crystal  symmetry  case  theory  remark  result  observed
diamond cubic Si  Fd-3m  Ti on Si's site, neutral  HSE06 (partly with r2SCAN force constants) + T-matrix and Boltzmann transport  the same calculation in r2SCAN missed its lab check; rough, as it's largely extrapolated to long waves; from a small supercell, whose images affect the defect strongly  300 K lattice thermal conductivity at a defect density of 1E21 cm-3 28.1 W m⁻¹ K⁻¹  -
amorphous SiO2 with 4.1 Si-CH3 per nm²  -  C atom (in a molecule with no bond to the surface; bonded to H and 2 C; one of 5 alike) of intact adsorbed SiPh(OMe)3, coverage 0.69 per nm²  PBEsol ΔSCF on r2SCAN+rVV10 geometries  not checked against measurements; one small patch, and a learned potential made the glass  core-level C 1s binding-energy shift (relative to C bonded to H and 2 C in gaseous SiPh(OMe)3, 1.39 and 1.39 Å from its heavy neighbours) -1.13 eV  -
Ru(CH$_{2}$CHCH$_{2}$)(a) → Ru(CH$_{2}$CCH$_{2}$)(a) + H(a) on the Ru(0001) facet  -  -  rev-vdW-DF2  this method puts whole depositions too far uphill  ΔE of reaction with adsorbates at infinite separation -0.13 eV  -
4H-SiC  P63mc  Cl on C's site next to a vacancy of C, on the hexagonal site of C and the hexagonal site of C, net spin 1 μB at charge 0 and 0 μB at charge -1  DD-r2SCAN  such barriers missed their lab check, and real ones can be far lower  classical electron capture barrier at charge 0 from the configuration coordinate diagram 0.00 eV; Marcus electron-capture barrier, q = 0 0.00 eV  -
Mo$_{2}$N  I4$_{1}$/amd  vacancy-mediated migration of Co, on the Mo sublattice, in a pair with one Mo vacancy  RPBE on r2SCAN geometries  -  magnetic moment of Co at the transition state 0.82 μ_B  -
clean Cu(111)  -  reaction C4H10N* → C4H9* + HN* at a full inhibitor layer of butylamine (bound by BuNH2 → C4H10N* + ½ H2; 6.1 per nm²), simulation cell cross-section 1.48 nm²  transition-state theory on r2SCAN+rVV10  this method missed its lab check on layers' densities and losses; with estimated vibrations  log10 of the forward pre-exponential factor (in s⁻¹) at 250 °C 13.4; 250 °C rate constant in the forward direction, as log10(k/s⁻¹) -6.3  -
N2H4 adsorbed on W(110)  -  -  r2SCAN+rVV10//rev-vdW-DF2  the same calculation in rev-vdW-DF2 missed its lab check  E$_{ads}$ (negative if bound) -2.04 eV; formation energy with NH$_{3}$(g) and H$_{2}$(g) as reference states 0.01 eV  -
unfunctionalized Cu$_{2}$O(111)  -  ordered monolayer of the carboxylic acid C19H38O2 (R-COOH → RCOO* + H*, R = octadecyl, H* on a surface anion), 4.84 molecules per square nanometre, with 3 in the computational cell  rev-vdW-DF2  this kind of calculation missed its lab check; such changes were mostly too negative; a non-stoichiometric surface may be more stable; not every molecule is bonded to the surface; protons moved, so the layer isn't quite the equation's product; includes a rearrangement of the surface  work function change upon coating (vacuum level shift, no band bending) -1.56 eV  -
clean Al(100) surface after uptake of 12.6 F atoms/nm²  -  reaction 1/2 F2(g) → F(surface), 1.27 nm^2 surface supercell  RPBE//r2SCAN+rVV10  r2SCAN+rVV10 missed its lab check; a rebuilt layer, which a real surface needn't reach  coverage-averaged reaction energy, 0 → this coverage -4.22 eV; incremental reaction energy, averaged from 9.4 per nm² up to this coverage -4.24 eV  -
rock-salt YSe  Fm$\bar{3}$m  -  GGA-PBEsol  the lattice has imaginary phonons at 295 K in one or more functionals  lattice constant a 5.690 Å  a = 5.701 Å (powder X-ray diffraction)
IrBaGe$_{3}$  I4mm  r2SCAN-relaxed structure  GGA-PBEsol  -  Sharvin conductance per unit area through the (001) plane 0.411 ×10¹⁵ S/m²; Sharvin conductance per unit area through the (100) plane 0.315 ×10¹⁵ S/m²; Sharvin conductance per unit area through the (110) plane 0.307 ×10¹⁵ S/m²; Sharvin conductance per unit area through the (101) plane 0.347 ×10¹⁵ S/m²; Sharvin conductance per unit area through the (111) plane 0.324 ×10¹⁵ S/m²  -
HCHO adsorbed on Rh(211)  -  -  detailed balance with unit sticking on r2SCAN+rVV10//rev-vdW-DF2  the same calculation in rev-vdW-DF2 missed its lab check on binding energies; the slab's lower magnetic state isn't used  log10 of the desorption rate constant in s⁻¹ at 200 °C -0.5; log10 of the desorption rate constant in s⁻¹ at 300 °C 2.4; log10 of the desorption rate constant in s⁻¹ at 400 °C 4.4  -
polar orthorhombic (Pca21) Hf0.5Zr0.5O2 with Gd on 12.5% of the cation sites and compensating vacancies on 3.12% of the O sites  -  stress-free, one quasi-random Hf14Zr14Gd4O62 cell  GGA-PBEsol  not checked against measurements  a 5.257 Å; b-axis lattice parameter 5.080 Å; lattice constant c 5.128 Å  -
initially bare NiAl(110), after adsorbing 13.0 N per nm²  -  0.92 nm² cell  rev-vdW-DF2//r2SCAN+rVV10  a rebuilt layer, which a real surface needn't reach; r2SCAN+rVV10 missed its lab check on level shifts  WF 4.54 eV; Δφ vs. the unmodified surface -0.34 eV  -
amorphous InGaZnO4 of low density (5.53 g/cm³)  -  hydroxyl's O at an O vacancy holding two H (charge +2)  LAK ΔSCF on r2SCAN geometries  a learned potential made the glass; without the cell's charged background, about 0.2 eV higher per unit of positive charge; some sites include a lasting rearrangement of the glass  mean O 1s binding energy of 8 sites minus that of all O atoms in the defect-free film 1.90 eV; O 1s core-level binding energy shift relative to the O average in the defect-free film (minimum over 8 sites) 1.21 eV; XPS binding-energy shift of O 1s from the oxygen average in the defect-free film (highest value among 8 sites) 2.49 eV  -
dissociative attachment process e + WO$_{2}$F$_{2}$ → O + WOF$_{2}$⁻ in the gas phase  -  -  ωB97M-V//ωB97X-D3(BJ)  not checked against measurements  thermochemical onset at 0 K 5.34 eV  -
W-doped InGaZnO$_{4}$ (R3m, 25% of Ga sites substituted, 3.1×10²¹ cm⁻³)  -  crystalline, separate Ga and Zn layers, periodic dopants (q = 0, site sym. m), undoped r2SCAN cell, w/o SOC  TASK on r2SCAN geometries  not checked against measurements; another form is close in energy, and other methods may prefer it; one dopant per cell can't show mixed charge states; dopant states pin the Fermi level, so the carrier count is an estimate  free electrons per dopant 0.16  -
monoclinic HfO$_{2}$  P2$_{1}$/c  Zr incorporated on the Hf sublattice ($\mathrm{Zr_{Hf}}$), charge -1, spin 1/2, about C1 symmetry, nucleus: Hf with 7 O at 2.05 to 2.25 Å, 5.77 Å from the atom with the most spin  HSE  hardly checked against measurements for such a metal; the orbital term is left out, and may be large; the isotropic part lacks core polarization  Hf-177 isotropic HFCC 8.65 MHz; ¹⁷⁷Hf anisotropic hyperfine parameter b (A∥ = a + 2b) -0.23 MHz  -
second intermediate in the aqueous cleavage of the B-O bond of B(OH)2-OSi(OH)3 (a cluster model of borosilicate glass) by HF with acetic acid  -  3 further explicit waters, etchant at 1 mol/L, its parts already together, associative path; at this point: adduct  B3LYP-D4/C-PCM  -  r(B–O_leaving) 1.419 Å; new-bond length d(B–F) 1.414 Å; angle θ between the newly formed bond and the bond to the leaving group (LG) 112 deg  -
transition state in the aqueous cleavage of the Si-H bond of Si(OSiH3)3-H (a cluster model of silicon's native oxide) by HCl  -  3 further explicit waters, etchant at 1 mol/L, its parts already together, direct path with no adduct; at this point: Si-Cl forms, Si-H breaks and 2 H transfers  ωB97M-V/SMD//B3LYP-D4  -  Si-H Wiberg bond order (bond to the leaving group) 0.34; IAO atomic charge at the Si centre 1.69 e; partial charge on the leaving hydrogen from intrinsic atomic orbital analysis -0.22 e; Wiberg bond order (WBO) of the forming silicon–chlorine bond 0.57  -
gas-phase dissociative ionization e⁻ + Si(OH)(OEt)3 → Si(OEt)3 + OH⁺ + 2 e⁻  -  -  PBE0-D3(BJ)//ωB97X-D3(BJ)  not checked against measurements  thermochemical onset at 0 K 18.59 eV  -
bare Mo(110)  -  reaction Mo(NtBu)2(NMe2)2 → Mo(NtBu)(NMe2)2* + NtBu* (Mo(NtBu)2(NMe2)2 = bis(tert-butylimido)bis(dimethylamido)molybdenum) at a full inhibitor layer of acetic acid (bound by AcOH → C2H3O* + O* + ½ H2; 3.9 per nm²), 1.54 nm² cell, gas at 10 Pa  transition-state theory on optB88-vdW//r2SCAN+rVV10  not checked against measurements; an unconfirmed saddle; the inhibitors move aside, over an unknown barrier; the product can fall back, so it assumes a further step that takes 1 s; with estimated vibrations  log10(net TOF / s⁻¹) at 150 °C, without competing reactions -11.2; log10(net TOF / s⁻¹) at 250 °C, without competing reactions -10.4; log10(net TOF / s⁻¹) at 350 °C, without competing reactions -11.4  -
amorphous In-Ga-Zn oxide (In:Ga:Zn = 5:1:6)  -  O atom (bonded to 1 Ga and 2 Zn; to 1 In, 1 Ga and 1 Zn without the defect; 3.59 Å from the defect) at interstitial H (charge -1; as a hydroxyl; nearest metals In at 2.6 Å, Zn at 2.6 Å, In at 2.7 Å, Zn at 2.7 Å and In at 2.8 Å)  LAK on r2SCAN geometries  such values missed their lab check; a learned potential made the glass; the structure isn't a minimum in HSE06; it may ionize in a larger cell; metals trap two of the electrons, and in HSE06 such forms are almost never as stable as charge +1  oxygen-17 quadrupolar coupling C_Q 3.78 MHz  -
hydrogenated amorphous silicon carbon nitride (SiCN:H) with 39 at.% H (model composition Si$_{36}$N$_{22}$C$_{28}$H$_{54}$)  -  reaction Si-N + H2S → Si-SH + H-N of one molecule with one Si-N bond, lowest obtained in a survey of bonds of the same type  rev-vdW-DF2 on r2SCAN+rVV10 geometries  the same calculation in r2SCAN+rVV10 missed its lab check on reaction energies; the glass is a bond-switching model  reaction energy relative to the gas-phase molecule and the pristine glass (negative = exothermic) -1.05 eV  -